| formula | symmetry | system | method | remark | result | experiment |
|---|---|---|---|---|---|---|
| LaPtAs | P63/mmc | neutral arsenic-site vacancy, 36-atom cell | MS1 | - | density of states within about 0.4 eV of the Fermi level 0.341 states/eV per atom | - |
| Sr2CaGa2Ge2 | Immm | (010) surface, 11.6 Å film | r2SCAN-L | - | work function 3.42 eV | - |
| PbBrI | Pnma | (010) surface, 11.2 Å film | DFT-PBEsol | - | surface energy 0.22 J/m2 | - |
| MgCdRh8Zn4Ge2 | I4/mmm | - | DFT-HSE06 | - | computed band gap 0.00 eV | - |
| RuPdGa2 | Fm-3m | (110) surface, 8.5 Å film | DFT-r2SCAN | - | mean distance to the nearest neighbour 2.559 Å; distance between the film's outermost nuclei 6.679 Å; shortest distance between two atoms 2.505 Å | - |
| SnSiGe2 | P3m1 | Bi substituting for Sn (site 1 of 4), 1 in 12 | DFT-r2SCAN | - | lattice constant a 4.118 Å; lattice constant c 27.37 Å; mean distance from the doped site to its 4 nearest neighbours 2.723 Å; change in volume per atom 0.856 % | - |
| RhNiAuIn | F-43m | neutral nickel-site vacancy, 32-atom cell | r2SCAN+rVV10 | - | density of states within about 0.4 eV of the Fermi level 0.580 states/eV per atom | - |
| GeCr2VSe6 | R3 | neutral H interstitial, 40-atom cell | DFT-r2SCAN | - | largest shift of a host atom 0.218 Å | - |
| TaW6Al | P4/mmm | Ge substituting for Al, 1 in 4 | DFT-HSE06 | - | density of states within about 0.4 eV of the Fermi level 0.536 states/eV per atom | - |
| FeHgO | C2/m | (100) surface, 4.3 Å film | DFT-PBEsol | - | spin polarisation near the Fermi level -54.79 %; largest spin moment on one atom 2.452 μB | - |
| CaRh2 | Fd-3m | neutral nitrogen interstitial, 24-atom cell, Ca-rich | PET-OMat-S (machine-learned potential) | - | formation energy 0.22 eV | - |
| MoCr8 | - | (101) film, about 8 Å thick ({310} on the underlying cubic axes), with V for the outermost Cr | DFT-PBEsol | - | mean distance to the nearest neighbour 2.345 Å; height between the outermost atoms 7.065 Å; distance from a replaced site to the nearest atom of the rest of the film 2.241 Å | - |
| RuAl8 | I4/mmm | - | DFT-PBEsol | - | lowest optical phonon at the zone centre (negative if imaginary) 124.1 cm⁻¹ | - |
| MgVF6 | R-3 | oxygen replacing fluorine, 1 in 24 | SOGGA | - | spin polarisation near the Fermi level 86.89 %; net spin moment of the cell 3 μB; largest spin moment on one atom 0.944 μB | - |
| KNaIn2I4 | P2/m | neutral argon interstitial, 32-atom cell | DFT-HSE06 | - | computed widest gap near the Fermi level 2.822 eV; computed gap between filled and empty levels 2.822 eV | - |
| Y5Ni2Sn | Fmmm | neutral tin-site vacancy, 32-atom cell, from the pure elements | DFT-r2SCAN | - | formation energy 2.94 eV | - |
| Rb4KF5 | I4/m | (001) surface, 11.1 Å film | HISS | - | computed band gap 7.56 eV | - |
| Ag8Cu | P-1 | (100) surface, 9.4 Å film | r2SCAN+SOC | doubtful: it includes the strain energy of another functional's geometry | surface energy 1.12 J/m2 | - |
| TlGeF2Br | P21/m | isolated sheet, 1 layer | DFT-HSE06 | doubtful: the cell may not be fully relaxed | computed smallest direct gap 3.808 eV | - |
| BaPdS2 | Cmcm | (110) surface, 17.0 Å film | DFT-PBEsol | - | computed smallest direct gap 0.315 eV | - |
| Ti2FeIr | Fm-3m | (110) surface, 6.4 Å film | rMS-RPBEl | doubtful | work function 4.30 eV | - |
| LiCu2Si | Fm-3m | - | DFT-PBEsol | - | volume 11.5 Å³/atom | volume = 12.04 Å³/atom (diffraction) |
| RbKC2 | Pnma | (010) surface, 11.4 Å film | SCAN+rVV10 | - | ionization energy 3.66 eV | - |
| Zr2Pt3Se10 | P-3m1 | Cl substituting for Se (site 4 of 5), 1 in 30 | rVV10 | - | density of states within about 0.4 eV of the Fermi level 0.245 states/eV per atom | - |
| Sr2Ag3In6 | P-62m | (10-10) surface, 7.3 Å film | DFT-PBEsol | - | work function 3.46 eV | - |
| VZrCN | R-3m | manganese replacing vanadium, 1 in 8 | DFT-PBEsol | - | lattice constant a 3.110 Å; lattice constant c 29.83 Å; mean distance from the doped site to its 6 nearest neighbours 2.101 Å; change in volume per atom 0.182 % | - |
| ZrMo2VS8 | Imm2 | tungsten replacing molybdenum, 1 in 4 | rVV10 | - | density of states within about 0.4 eV of the Fermi level 0.255 states/eV per atom; spin polarisation near the Fermi level 44.90 %; net spin moment of the cell 2.285 μB; largest spin moment on one atom 0.880 μB | - |
| YAl2InN4 | P2/m | - | PET-OMat-S+D3(BJ) (machine-learned potential) | - | shear modulus (Hill average) 125.7 GPa; Young's modulus (Hill average) 311.8 GPa; highest zone-centre vibration of the computed cell 653.8 cm⁻¹; Poisson's ratio (Hill average) 0.240; longitudinal speed of sound in a polycrystal 7.814 km/s; transverse speed of sound in a polycrystal 4.569 km/s | - |
| Mn2Fe3 | C2/m | - | BEEF-vdW | - | net magnetic moment 0.73 μB/atom | - |
| FeCoPt4Ni4 | P4mm | - | HISS | - | computed band gap 0.00 eV | - |
| Cu4In4Te3SeS4 | P1 | - | DFT-r2SCAN | - | volume 24.8 Å³/atom | - |
| Ta5As2P3 | P-6m2 | neutral phosphorus-site vacancy (site 2 of 2), 30-atom cell, from the pure elements | PET-MAD-S 1.6 (machine-learned potential) | - | formation energy 4.60 eV | - |